Calculated properties

tetragonal ThP₂S₆ (P4₂/m) by Boltzmann equation in r2SCAN+rVV10 → lattice thermal conductivity (κxx + κyy + κzz)/3 at 300 K (r2SCAN, BTE) 1.86 W/(m·K), worst-direction phonon thermal conductivity kph at 300 K (Boltzmann transport, r2SCAN) 1.72 W/(m·K), κL anisotropy (max/min) at 300 K from the r²SCAN phonon BTE 1.25
hexagonal Sm₃CuSnS₇ (P6₃) by DFT-r2SCAN (remark: 4f moments left out) → net spin moment 0.00 μ_B/atom
LiCaLaSe3 (Imm2) by DFT-r2SCAN → electronic dielectric constant 5.70
rhombohedral CaNbN₂ (R3̄m) by DFT-r2SCAN → crystallographic density Dx 5.52 g/cm^3, energy above the lowest-energy combination of other phases 15 meV per atom, total density of states (TDOS) at EF 0.41 per eV per atom
ScVO4 (Cmcm), temperature: 300 by Boltzmann equation in PET-OMat, on a structure that the potential relaxed and DFT didn't → MLIP-BTE fraction of phonon thermal conductivity arising from intermode tunneling at 300 K 4 %, relative weight of the four-phonon channel in the scattering of phonons that carry heat, from MLIP-based Boltzmann transport at 300 K 8 %, phonon mean free path at 50% cumulative lattice thermal conductivity at 300 K (BTE, machine-learning potential) 30.2 nm
orthorhombic SbBrF₂ (Pmn2₁) by DFT-HSE06 → calculated minimum direct band gap 5.11 eV
LuCu2Si2 (I4/mmm) by r2SCAN+rVV10 → crystallographic density Dx 7.99 g/cm^3, energy above the lowest-energy combination of other phases -78 meV per atom, cohesive energy 5.09 eV per atom, total density of states (TDOS) at EF 0.19 per eV per atom
malayaite (CaSnSiO₅) by DFT-r2SCAN → total (electronic + ionic) dielectric constant 18.2 [experiment: static permittivity = 11.4 (polycrystal, microwave dielectric measurement)]
orthorhombic HgIBr (Pmmn) by r2SCAN+D4 → layer exfoliation energy 10.7 meV Å⁻²
Cd5Te4I2 (Cm) by DFT-r2SCAN → highest hole effective mass in any crystal direction 2.54 m_0, energy separation to the next band at the valence band maximum 0.07 eV, smallest splitting between the lowest and next conduction bands near the conduction band minimum 0.76 eV, minimum energy spacing between the highest and second-highest valence bands near the band edge 0.00 eV
rhombohedral Zr₂B₂C (R3̄m) by DFT-PBE → average volume per atom 11.4 Å^3/atom
HfGePo (P4/nmm) by rev-vdW-DF2 → ΔHf -0.51 eV per atom
LiAu3 (P63/mmc) by DFT-r2SCAN → average volume per atom 16.4 Å^3/atom [experiment: LiAu3 (Pm-3m): volume = 15.68 Å³/atom (diffraction)]
monoclinic Zr₅Tc (C2/m) by DFT-r2SCAN → net spin moment 0.00 μ_B/atom
tetragonal ScCuAs₂ (P4/nmm), wavelength: 1550, thickness: 10 by DFT-PBEsol → b* value 0.00, chroma 2, solar-weighted absorptance of a planar surface 40 %, visible light transmittance of a film 10 nm thick 23 %, spectral bandwidth of optical hyperbolicity 0.27 eV, difference in %R between polarizations (λ = 1550 nm) 37 points
tetragonal LiTiSiAs (P4/nmm) by DFT-PBEsol → Allen–Dynes logarithmic average frequency 27.8 meV, product λ⟨ω²⟩ of EPC constant and mean square phonon frequency 245 meV²
tetragonal Li₂SnGeS₄ (I4̄2m) by DFT-r2SCAN → ΔHf -0.86 eV per atom
ThCoIn5 (P4/mmm) by DFT-PBEsol → electrical resistivity due to phonon scattering at 300 K along the least resistive direction 14.37 uOhm cm, maximum-to-minimum directional resistivity ratio 2.11, phonon contribution to the electrical resistivity at 77 K (Ziman formula) 3.37 uOhm cm, phonon-limited temperature coefficient of resistivity α (300 K) 0.35 % per K, electron mean free time in the Drude model at 300 K 13.6 fs, unscreened plasma energy ħω_p calculated with the PBEsol functional 4.55 eV
BaGaAl3 (I4mm), wavelength: 250, thickness: 10 by PBEsol, for the best-conducting or the mean polarisation (remark: above a zero of ε1 at 1.19 eV that is too damped to count) → energy ħω_pl of the lowest plasma resonance (highest-conductivity or mean polarisation) 11.71 eV
monoclinic MgTiO₂(OH)₂ (Pm) by r2SCAN, at 0 K, by one route → spontaneous polarization Ps 52.9 μC/cm²
orthorhombic SiN (Cmc2₁) by DD-RSH-CAM → calculated difference between the lowest direct and fundamental band gaps (E_dir − Eg) in DD-RSH-CAM 0.76 eV
cubic Cs₂NaAsF₆ (Fm3̄m) by G₀W₀@r2SCAN (with r2SCAN's spin-orbit coupling added) → calculated direct QP gap (G₀W₀+SOC) 7.92 eV, calculated G0W0+SOC direct–fundamental gap difference 0.17 eV
double perovskite Ba2ScNbO6 (Fm-3m) by DFT-r2SCAN → highest zone-centre vibrational wavenumber excluding the longitudinal-optical (LO) shift 794 cm⁻¹, differential Raman cross-section per unit volume of the most intense peak between 120 and 400 cm⁻¹ 0.0 10⁻⁹ per cm and steradian, total Raman scattering efficiency in the 120–400 cm⁻¹ range (excluding LO modes) 0.0 10⁻⁹ per cm and steradian
SrSc2S4 (P2/m) by DFT-r2SCAN → ΔHf -2.27 eV per atom